Simulation summary

Ga2CoV [Pnma] was studied in r2SCAN, where its bulk modulus equals 117 GPa.
Within r2SCAN+rVV10, GaInSe3 [Cm] is found to have a net magnetization of 0.00 μ_B/atom.
NiScC2 [Amm2] was studied in PBEsol, where its volumetric mass density equals 5.13 g/cm³ and its DOS at EF equals 0.39 per eV per atom.
PbSr2SbO6 [P21/c] was studied in r2SCAN+rVV10, where its a-axis plasma energy ħω_p equals 2.03 eV, its ωp,b equals 2.49 eV, its plasma frequency ωp along c equals 2.19 eV and its free-carrier plasma frequency along the direction where it is highest equals 2.49 eV.
SnPbPoTe [R3m] (temperature: 300, bands: hse06, doping: 20) was studied in r2SCAN's bands fitted to HSE06's (with spin-orbit coupling), where its bandgap of the input band structure (HSE06 with spin-orbit coupling, negative if the bands overlap) equals -0.09 eV.
Within Boltzmann equation in r2SCAN, VLiS2 [C2/m] is found to have a fractional contribution of intermode tunnelling to κph at T = 300 K from the phonon Boltzmann equation in r2SCAN of 5.58 % and a mean fractional phonon linewidth ⟨Γ/ω⟩ at T = 300 K from r²SCAN of 2.8 %.
Within r2SCAN, Pd2Cr [Immm] is found to have a volumetric mass density of 9.98 g/cm³, an energy relative to competing phases of -3 meV/atom, an energy of cohesion of 4.06 eV/atom and a DOS at EF of 0.80 per eV per atom.
GeTe2 [P21/c] was studied in HSE06, where its calculated smallest direct gap equals 1.33 eV.
Within GW (G0W0@r2SCAN), Pr2K4Se3S4 [P2] (start: r²SCAN) (remark: 4f levels left out) is found to have a calculated Eg of 2.20 eV.
Within PBEsol, the (110) facet of PdCaSi3 [I4mm] is found to have a surface energy per unit area of 1.09 J/m^2.
MgRb2I4 [P21/m] was studied in r2SCAN, where its net magnetization equals 0.00 μ_B/atom.
Within HSE06, AlN [Pnnm] is found to have a calculated smallest direct gap of 5.43 eV. In the lab, AlN (F-43m) shows a smallest direct gap of 5.93 eV (film, spectroscopic ellipsometry).
Within a switching path (energies and Berry phases in r2SCAN+rVV10), RbLi2I3 [Pmn21] is found to have an intrinsic coercive electric field Ec of 15.3 MV/cm.
Within r2SCAN+rVV10, Ge4SiS6 [Cc] is found to have a formation energy of -0.30 eV/atom.
Within r2SCAN, La3YO6 [R-3] is found to have a highest principal lattice thermal conductivity (LTC) at 300 K from an r2SCAN phonon BTE calculation of 7.62 W/m·K.
Within G0W0@r2SCAN (with r2SCAN's spin-orbit coupling added), GeTeO5 [P-1] is found to have a calculated G0W0+SOC direct band gap of 4.81 eV and a calculated difference between the direct and fundamental band gaps (G0W0+SOC) of 0.11 eV.
The (111) facet of Be2Pt2Mg [P42/mnm] was studied in PBEsol, where its surface energy per unit area equals 1.91 J/m^2.
PbSeO3 [P21/m] was studied in GLLB-SC, where its calculated Eg,dir − Eg (GLLB-SC) equals 0.00 eV.
Within HSE06, chalcopyrite ZnSiP2 [I-42d] is found to have an average volume per atom of 19.1 Å3/atom.
Within r2SCAN+rVV10, the (110) surface of LiAgHg2CdTe4 [P-42m] is found to have a surface energy per unit area of 0.32 J/m^2.
Within r2SCAN, BeTi2B3 [Imma] (spin-orbit: if heavy) is found to have a line resistivity at 8 nm linewidth and 300 K (square cross-section, r2SCAN with any spin-orbit coupling correction) of 25.5 micro-ohm cm.
Within r2SCAN+U with independent particles and r2SCAN+U's gap, where absorption reaches 1 per μm, Rh2Cr3O12 [P21/c] (remark: by direct transitions alone, 0.12 eV above the indirect gap) is found to have an absorption onset (α = 1 μm⁻¹) of 1.06 eV.
The (111) surface of Rh2Ge [Fm-3m] was studied in r2SCAN, where its surface energy per unit area equals 1.66 J/m^2.
Pt2PdP6 [Pnnm] was studied in r2SCAN+rVV10, where its shear modulus μ equals 105 GPa and its Young's modulus equals 263 GPa.